First-principles data

Formula & Space group & experiment & Theory & Result \\
\hline
Ho3Cu4Sn4 & C2/m, no. 12 & - & r2SCAN meta-GGA & centre of the filled Cu d states -3.24 eV \\
AgHg2InTe4 & I-42m, no. 121 & - & r²SCAN+rVV10 & formation energy -0.24 eV/atom \\
YIrPtSi2 & P4/nmm, no. 129 & - & DFT (PBE) & bulk modulus 171 GPa \\
LuBiF6 & P21/m, no. 11 & - & HSE06 hybrid DFT & calculated least direct gap 6.90 eV \\
NaSrCl3 & R-3, no. 148 & - & HSE06 hybrid DFT & calculated band gap 6.69 eV \\
Cu2ZnTiS4 & I-4 & - & HSE06 hybrid DFT & volume 19.2 Å³/atom \\
NH4Cl3 & R3m, no. 160 & - & rev-vdW-DF2 & volume 13.7 Å³/atom \\
TiH & C2/m & - & r2SCAN meta-GGA & net magnetic moment 0.00 μB/atom \\
Na2MnO4 & Cmcm, no. 63 & - & r²SCAN+U & density 2.91 g/cm³; energy above competing phases 60 meV/atom \\
YMnB & P4/nmm & - & r²SCAN+rVV10 & formation energy -0.33 eV/atom \\
Li2NiMnO4 & P2/c, no. 13 & - & r²SCAN+U & largest atomic moment 2.74 μB; magnetisation 0.00 T; lead of parallel spins over the best other order -1.2 meV per magnetic atom \\
KAuTe & Cmcm, no. 63 & KAuTe (P63/mmc): volume 30.36 Å³/atom (diffraction) & HSEsol & volume 34.8 Å³/atom \\